{"formula": "CdHgS2", "sg": "Pmc21", "xc": "AM05", "computed largest eigenvalue gap in the neighborhood of the Fermi level [eV]": 0.491, "computed energy gap between occupied and unoccupied states [eV]": 0.491}
{"formula": "BiBr₆HgRb", "sg": "P312", "xc": "ωB97X", "computed largest eigenvalue gap in the neighborhood of the Fermi level [eV]": 8.090, "computed energy gap between occupied and unoccupied states [eV]": 8.090}
{"formula": "Sn3GeS4Se4", "case": "Cl substituting for S (site 3 of 4) in a sheet, 1 in 12", "xc": "optPBE-vdW", "computed largest eigenvalue gap in the neighborhood of the Fermi level [eV]": 0.502, "computed energy gap between occupied and unoccupied states [eV]": 0.000}
{"formula": "Cu₂O₅Sc₂Se₂Sr₃", "sg": "I4/mmm", "case": "Bi_{Se} center, substitution level 1/4", "xc": "DFT-PBEsol", "computed largest eigenvalue gap in the neighborhood of the Fermi level [eV]": 1.064, "computed energy gap between occupied and unoccupied states [eV]": 0.000, "experiment": "undoped Cu2O5Sc2Se2Sr3 (I4/mmm): band gap = 2.9 eV"}
{"formula": "As₄BeCdGe₂", "sg": "I4̄", "case": "In_{Cd} center, substitution level 1/5", "xc": "TASK", "computed largest eigenvalue gap in the neighborhood of the Fermi level [eV]": 0.933, "computed energy gap between occupied and unoccupied states [eV]": 0.000}
{"formula": "MgSe₃Zn₂", "sg": "I4̄m2", "case": "Vac_{Mg}× center, 30-atom host supercell", "xc": "DFT-HSE06", "computed largest eigenvalue gap in the neighborhood of the Fermi level [eV]": 2.092, "computed energy gap between occupied and unoccupied states [eV]": 0.095, "net spin magnetisation per cell [μB]": 2, "maximum site-projected spin moment [μB]": 0.273}
{"formula": "H₆Li₂Pt", "sg": "Fm3̄m", "case": "Cr_{Pt} center, substitution level 1/8", "xc": "DFT (LDA)", "remark": "doubtful: the moment doesn't fit the electron count, so bands are partly filled on this k-mesh", "computed largest eigenvalue gap in the neighborhood of the Fermi level [eV]": 1.805, "computed energy gap between occupied and unoccupied states [eV]": 0.000}
{"formula": "Ba₂BiO₆Ta", "sg": "R3̄", "xc": "r²SCAN50", "computed largest eigenvalue gap in the neighborhood of the Fermi level [eV]": 6.328, "computed energy gap between occupied and unoccupied states [eV]": 6.328, "experiment": "Ba2BiO6Ta (R-3): band gap = 3.2 eV (film, 40 nm, optical absorption)"}
{"formula": "enargite-type Cu₃PS₄", "xc": "BEEF-vdW", "computed largest eigenvalue gap in the neighborhood of the Fermi level [eV]": 1.233, "computed energy gap between occupied and unoccupied states [eV]": 1.233}
{"formula": "O₂TeY₂", "sg": "I4/mmm", "case": "Hᵢ× center, 25-atom host supercell", "xc": "rev-vdW-DF2", "computed largest eigenvalue gap in the neighborhood of the Fermi level [eV]": 1.621, "computed energy gap between occupied and unoccupied states [eV]": 0.000}
{"formula": "HgS₃TeZn₃", "sg": "Cm", "xc": "DFT-r2SCAN", "computed largest eigenvalue gap in the neighborhood of the Fermi level [eV]": 0.431, "computed energy gap between occupied and unoccupied states [eV]": 0.431}
{"formula": "Ba₂Se₃Zn", "sg": "Pnma", "xc": "r²SCANh", "computed largest eigenvalue gap in the neighborhood of the Fermi level [eV]": 2.739, "computed energy gap between occupied and unoccupied states [eV]": 2.739}